DFT results

Yb3InC [Pm-3m] (uniaxially strained by -1.5% along [111]) was studied in GAM, where its density of states N(E) averaged over approximately E_F ± 0.2 eV equals 1.466 states/eV per atom, its strain energy per atom equals 1.162 meV atom⁻¹ and its axial stress under uniaxial loading (tensile positive) equals -0.751 GPa.
Within WC, W5Mo7 [P2/m] ((001)-plane biaxial strain: +2%) is found to have a density of states N(E) averaged over approximately E_F ± 0.4 eV of 0.576 states/eV per atom.
Within DD-RSH-CAM, cubic lead scandium niobate [Fm-3m] is found to have a calculated minimum vertical band gap of 4.662 eV. Experimentally, Pb2ScNbO6 (alloy, Pm-3m) has a band gap of 3.2 eV (optical absorption edge).
Within TASK, Ge3Sn4C3 [R3m] is found to have a density of states N(E) averaged over approximately E_F ± 0.2 eV of 0.274 states/eV per atom.
CoRuAs [F-43m] was studied in PET-OMat-S (machine-learned potential), where its aggregate compressional wave velocity V_P equals 5.218 km s⁻¹, its v_t (polycrystal) equals 2.049 km s⁻¹ and its Debye temperature derived from elastic moduli equals 283.4 K.
Within SOGGA, Pt3Ag2Cu2 [C2/m] is found to have a density of states N(E) averaged over approximately E_F ± 0.2 eV of 0.608 states/eV per atom.
Zr6C [P-31m] was studied in DFT-PBEsol, where its formation energy per atom equals -0.23 eV atom⁻¹.
W2MoSiC4 [P3m1] (P3m1 configuration, 10% heteroatomic pairs) was studied in optB88-vdW (remark: doubtful: it includes the strain energy of another functional's geometry), where its formation energy per atom equals 0.25 eV atom⁻¹.